Computed values

Crystal; Symmetry; System; Theory; Remark; Result; experiment
LuNaO₆Ti₂; Amm2; P = 2.5 GPa; GGA-PBE; doubtful: the k-points may have missed a band edge, or a crossing of bands; mean electron effective mass 1.74 electron masses; -
ordered Sn₀.₂₅Si₀.₅Ge₀.₂₅O₂; P2; -; PBE+D3(BJ); -; calculated smallest direct gap 2.980 eV; -
CeRu₂Si₂; I4/mmm; biaxially strained by -1% in the (001) plane; GGA-PBE; -; volume 17 Å³ per atom; unstrained CeRu2Si2 (I4/mmm): volume = 17.15 Å³/atom (diffraction)
NbO₆P₂; Pbca; -; SevenNet-l3i5 (machine-learned potential); -; volume 14 Å³ per atom; -
L12-ordered AgAu₃; -; -; GGA-PBEsol; -; formation energy -0.1 eV per atom; -
In2PAs; P-4m2; -; SevenNet-l3i5+D3(BJ) (machine-learned potential); -; lowest optical phonon at the zone centre (negative if imaginary) 59.59 cm⁻¹; -
Ni₃Al (trinickel aluminide); Fm-3m; P = 3 GPa; GGA-PBEsol; -; lowest optical phonon at the zone centre (negative if imaginary) 198.5 cm⁻¹; -
ordered In₀.₅Ga₁.₅O₃; Cm; -; GGA-PBE; -; mean electron effective mass 0.19 electron masses; -
ZnTe (zinc telluride); F-43m; biaxially strained by +2% in the (001) plane; GGA-PBEsol; -; volume 28 Å³ per atom; unstrained ZnTe (F-43m): volume = 28.08 Å³/atom (diffraction)
ordered Zn₀.₇₅Cd₀.₂₅; I4/mmm; -; GGA-PBE; -; volume 17 Å³ per atom; -
ordered CuIn₀.₅Ga₀.₅Se₂; I-4; biaxially strained by +3% in the (100) plane; GGA-PBEsol; -; volume 23 Å³ per atom; -
ordered W₀.₇₅Mo₀.₂₅; C2/m; Immm-type ordering; SCAN; -; density of states within about 0.4 eV of the Fermi level 0.473 states/eV per atom; -
Mg2CuZnO4; P4/mmm; on the lattice of Mg2CdZnO4; r²SCAN; -; "mean distance to the nearest neighbour 2.201 Å; mean distance from the Cu site to its 6 nearest neighbours 2.202 Å"; -
TaMo3S4Se4; P3m1; -; GFN1-xTB (tight binding); doubtful: it relaxed to a cell whose proportions differ from the given one's by over 8%; volume 19 Å³ per atom; -
CoLa₂O₅Sr; I4/mcm; -; PBE+U; -; net magnetic moment 0.0 μB per atom; -
SnSiO4; Fmmm; -; GGA-PBE; doubtful: it includes the strain energy of another functional's geometry; formation energy -2.0 eV per atom; -
rocksalt thallium monobromide; Fm-3m; -; GGA-PBE; -; "density 6.110 g/cm³; mean distance to the nearest neighbour 3.380 Å; lattice constant a 6.761 Å; mean distance from the Br site to its 6 nearest neighbours 3.380 Å"; "TlBr (Fm-3m): a = 6.56 Å (film); TlBr (cubic, Pm-3m): density = 7.458 g/cm³"
K₂O₆SbTa; P4/mmm; +3% [110] uniaxial strain; HSE06@PBE; -; calculated smallest direct gap 2.786 eV; -
LiOH (anhydrous lithium hydroxide); P4/nmm; -2.4% [110] uniaxial strain; PBE+D3(BJ); doubtful; lattice constant c 4.115 Å; unstrained LiOH (tetragonal, P4/nmm): a = 3.56, c = 4.34 Å
anti-bixbyite trimagnesium diphosphide; -; -; GGA-PBE; -; volume 22 Å³ per atom; volume = 21.65 Å³/atom (diffraction)
SbScSe₂Te₂; -; atomically thin sheet; GGA-PBE; -; work function 5.5 eV; -
rhombohedral GeSe; R3m; -; PW91; doubtful; hole mass (harmonic mean over directions) 0.214 m_e; -
ordered Ta₀.₅Nb₀.₅P; Imm2; biaxially strained by +1% in the (001) plane; r²SCAN; -; volume 16 Å³ per atom; -
Al₃O₆Ti; R3; -; MACE-MPA-0 (machine-learned potential); -; elastic constant C44 99.53 GPa; -